Compound & Space group & Case & Method & Remark & Result & measured \\
\hline
Bi2TiO5 & Cmc2_1, #36 & - & HSE & - & computed smallest direct gap 3.894 eV & - \\
Cd3Zn3S2Se4 & P3m1 & - & MS-B86bl & - & computed smallest direct gap 1.073 eV & - \\
Rb2LuBiS4 & P2/m & at 4 GPa & DSH & - & computed smallest direct gap 3.552 eV & - \\
InAl3Sb2As2 & Cm, #8 & -1.6% biaxial strain in the (010) plane & DFT-LDA & doubtful: the gap is so narrow that the bands may be crossed or inverted & computed smallest direct gap 0.026 eV & - \\
Ge3As4 & P-43m & on the lattice of Sn3As4 & HSE & - & computed smallest direct gap 0.354 eV & - \\
zircon-type LuVO4 & I41/amd & -1% uniaxial strain along [110] & r²SCAN+D3(BJ) & - & computed smallest direct gap 3.314 eV & unstrained LuVO4 (I41/amd): band gap 3.8 eV (single crystal) \\
ordered Hg0.25Zn0.75Te & R3m, #160 & - & DFT-LDA & - & computed smallest direct gap 0.497 eV & - \\
Ag2Zn2AlGaTe6 & P1 & at 6 GPa & r²SCAN+D4 & - & computed smallest direct gap 1.028 eV & - \\
2H-WTe2 & - & +2% uniaxial strain along [0001], other dimensions held & HSE & - & computed smallest direct gap 1.360 eV & - \\
FrInTe2 & P6_3/mmc, #194 & - & rVV10 & - & computed smallest direct gap 0.331 eV & - \\
ordered BeSe0.5Te0.5 & I-42d, #122 & - & HSE & - & computed smallest direct gap 2.973 eV & - \\
Sr2SiS4 & Ama2 & - & HSE & - & computed smallest direct gap 4.434 eV & Sr2SiS4 (monoclinic P21/m): band gap 4.35 eV (powder, diffuse reflectance) \\
Ge3S5Se & Cm, #8 & - & HSE06+D3(BJ) & - & computed smallest direct gap 1.029 eV; hole mass (harmonic mean over directions) 0.456 m_e; shear modulus (Hill average) 31.33 GPa; Young's modulus (Hill average) 77.07 GPa; Poisson's ratio (Hill average) 0.230 & - \\
Sn2SiGe3 & Cm, #8 & - & HSE12s & - & computed smallest direct gap 0.434 eV & - \\
La2CN2O2 & P-3m1, #164 & - & HSE & - & computed smallest direct gap 5.134 eV & - \\
K2MgBrClI2 & Immm, #71 & - & HSE & - & computed smallest direct gap 4.552 eV & - \\